Calculated properties

formula	symmetry	system	theory	remark	result	measured
PN₂Br₅	P1	-	rVV10	-	lowest optical-branch frequency at the BZ center (negative for an imaginary mode) 42.05 cm⁻¹	-
HgSc₂SeTe₃	P1	-	r²SCAN	without LO-TO splitting	ω_max(Γ) 276 cm⁻¹	-
ordered Mg₀.₇₅Zn₀.₂₅O	Pm-3m	+2% biaxial strain in the (001) plane, other dimensions held	N12-SX	-	calculated min. direct gap 5.139 eV	-
SrPdF₆	Fm-3m	-	DFT-LDA	-	enthalpy of formation -2.5 eV/atom	-
NaLuRuH₆	F-43m	-	GGA-PBEsol	-	modulus of rigidity (Hill average) 52.23 GPa; Young's modulus E in the Hill approximation 127.2 GPa; elastic modulus C11 145.8 GPa; elastic modulus C12 39.60 GPa; elastic modulus C44 51.67 GPa	-
Rb₂Ag₂ThO₄	C2/m	-	HSE12	-	bulk modulus B_0 49 GPa	-
SrO	P63/mmc	started as wurtzite	DFT-LDA	without LO-TO splitting	ω_max(Γ) 338 cm⁻¹	SrO (Fm-3m): highest zone-centre phonon = 227 cm⁻¹ (infrared dielectric response)
CoZnSn₂O₆	R3	-	SevenNet-l3i5 (machine-learned potential)	-	bulk modulus B_0 137 GPa	-
TlLiCd₃O₄	Cm	-	M06-HF	-	calculated E_g 8.5 eV	-
ScAgPdIn	F-43m	-	HSE	-	V/N 18 Å³ per atom	-
C15 NbCr₂	-	-	OFR2	-	V/N 13 Å³ per atom	volume = 14.13 Å³/atom (diffraction)
Ru₂CuAl₃	Cmmm	at 2.5 GPa	r²SCAN	-	V/N 13 Å³ per atom	-